Computed values

GW (G₀W₀@PBE) predicts that rock-salt RbH [Fm-3m] has a calculated minimum direct energy gap of 5.117 eV. Measurements on it find a band gap of 4.91 eV (powder, optical transmission).
HSE06 predicts that Ga2Se3TeTl2 [P3m1] has a calculated minimum direct energy gap of 0.182 eV.
HSE06 predicts that I2Zn [P42/nmc] has a calculated minimum direct energy gap of 3.472 eV. In the lab, I2Zn (I41/acd) shows a band gap of 4.75 eV.
r²SCAN predicts that O6Pb2TiZr [P4/mmm] has a calculated minimum direct energy gap of 2.040 eV.